Simulation summary

Crystal  Symmetry  System  Functional  Remark  Result  measured
rock-salt CsF  -  (001)-plane biaxial strain: +1%  GW (G0W0@PBE)  -  calculated Eg^dir 8.497 eV  -
Ti5MoN6 (titanium molybdenum nitride)  C2/m  -2.4% strain applied along the [001] axis  PBEsol  -  DOS near EF (about ±0.4 eV) 0.429 states/eV per atom; ΔE vs. the undeformed cell 7.503 meV/atom; uniaxial stress (tension positive) -10.70 GPa  -
HfTiO4 (hafnium titanium oxide)  I-4m2  (001) plane strained biaxially by +2.4%, remaining dimensions unchanged  PBEsol  -  orientationally averaged effective hole mass (harmonic average) 2.452 mₑ; ΔE vs. the undeformed cell 19.62 meV/atom; mean in-plane normal stress in the tension-positive convention 10.20 GPa  -
Ti2AlC MAX phase  P63/mmc  pressure: 12 GPa  PBE  -  DOS near EF (about ±0.2 eV) 0.345 states/eV per atom  -
VNbO4 (vanadium niobium oxide)  Pmma  +3% strain applied along the [010] axis  PBEsol  -  net magnetization 0.27 μB per atom  -
HfGe2  Cmcm  +1% biaxial strain in the (001) plane  LAK  -  DOS near EF (about ±0.2 eV) 0.275 states/eV per atom  -
WMoO6 (tungsten molybdenum oxide)  P21  -  PBE  -  orientationally averaged effective hole mass (harmonic average) 1.664 mₑ  -
Sr4As2O  I4/mmm  -  MACE-MPA-0 (machine-learned potential)  -  second-order elastic constant C44 22.93 GPa; νH 0.251; polycrystalline longitudinal elastic wave velocity vl 4.442 km s⁻¹; transverse sound velocity vt of the polycrystalline aggregate 2.560 km s⁻¹; Debye temperature from elastic constants 279.1 K  -
WMo3S8 (tungsten molybdenum sulfide)  P-6m2  -0.75% strain applied along the [11-20] axis  GFN1-xTB (tight binding)  -  orientationally averaged effective hole mass (harmonic average) 1.009 mₑ  -
ZrTiO4 (zirconium titanium oxide)  Pc  -  PBE  -  E_f -3.24 eV per atom  ZrTiO4 (alloy, Pbcn): formation enthalpy -2024 kJ/mol, or -3.497 eV/atom (298 K, oxide-melt solution calorimetry)
HfV3O8 (hafnium vanadium oxide)  Immm  -  PBE  doubtful  largest on-site spin moment 0.855 Bohr magnetons  -
VNbC2 (vanadium niobium carbide)  Fd-3m  -  PBE  doubtful: it includes the strain energy of another functional's geometry  ΔE vs. R-3m order 0.555 meV/atom  -
Ti2MoN3 (titanium molybdenum nitride)  Immm  pressure: 8 GPa  r2SCAN  -  maximum distance from Ti to its first-shell neighbors 2.122 Å; volumetric strain -2.403 %  -
In3Al2Sb5 (indium aluminum antimonide)  R3m  pressure: 1.5 GPa  LAK  -  calculated electronic band gap 0.88 eV  -
bcc Cr  -  -  PBEsol  -  DOS near EF (about ±0.2 eV) 0.687 states/eV per atom; ⟨vF⟩ 5.375 10⁵ m/s; isotropically averaged Drude plasma energy 7.286 eV; ρ0λ averaged over transport directions 5.773 10⁻¹⁶ Ω m²  -
AuF2 (gold fluoride)  -  2D sheet  rVV10  -  vacuum work function 6.28 eV  -